Q: What does MS1 give for Al on the Ge site in IrRhGe4 in Fddd (1 in 16)?
A: The D(E) averaged from about 0.4 eV below to about 0.4 eV above EF is 0.417 states/eV per atom.

Q: What does PBEsol give for Ca on the La site (13-fold site) in Mg4La2RhAg in Amm2 (1 in 8)?
A: The D(E) averaged from about 0.4 eV below to about 0.4 eV above EF is 0.603 states/eV per atom.

Task: estimate the PBEsol result for Pb substituting for In in InGa2 in Fd-3m (1 in 8) (remark: doubtful).
Answer: D(E) averaged from about 0.4 eV below to about 0.4 eV above EF 0.474 states/eV per atom

Q: What does HSE06 give for a neutral Fe antisite on the P site in Fe5GaP in P4/mmm (28-atom cell)?
A: The D(E) averaged from about 0.4 eV below to about 0.4 eV above EF is 0.364 states/eV per atom, the spin polarisation of the electronic states near the Fermi level is -18.70 %, the total magnetic moment per cell is 54.06 μB and the highest spin moment of any atom is 2.815 μB.

Q: What does PBEsol give for a neutral Sc vacancy (14-fold site) in Sc6PtSn2 in P31m (27-atom cell)?
A: The D(E) averaged from about 0.4 eV below to about 0.4 eV above EF is 1.152 states/eV per atom.

Q: What does optPBE-vdW give for Rh2CoSb in I4/mmm?
A: The D(E) averaged from about 0.4 eV below to about 0.4 eV above EF is 0.736 states/eV per atom, the spin polarisation of the electronic states near the Fermi level is -37.08 % and the highest spin moment of any atom is 1.608 μB.
In experiments on it, the ordered moment is 2.24 μB (tetragonal D022 Heusler, single crystal, for Co, 10 K, single-crystal neutron diffraction).

Task: estimate the TM result for TiTaTe in P4/nmm.
Answer: D(E) averaged from about 0.4 eV below to about 0.4 eV above EF 0.687 states/eV per atom

Task: estimate the HISS result for IrSnSe4 in C2/m.
Answer: D(E) averaged from about 0.4 eV below to about 0.4 eV above EF 0.434 states/eV per atom

Q: What does LDA give for Ga substituting for Pb in Pb2CdS2Se in I4/mmm (1 in 10)?
A: The D(E) averaged from about 0.4 eV below to about 0.4 eV above EF is 0.153 states/eV per atom.

Task: estimate the TM result for Se on the S site (site 3 of 3) in Ag2GaS3 in Cc (1 in 24).
Answer: D(E) averaged from about 0.4 eV below to about 0.4 eV above EF 0.527 states/eV per atom

Q: What does N12 give for Ni on the Rh site in BaRh2P2 in I4/mmm (1 in 10)?
A: The D(E) averaged from about 0.4 eV below to about 0.4 eV above EF is 0.690 states/eV per atom.

Q: What does AM05 give for SnPt2STe4Se in Cm?
A: The D(E) averaged from about 0.4 eV below to about 0.4 eV above EF is 0.335 states/eV per atom.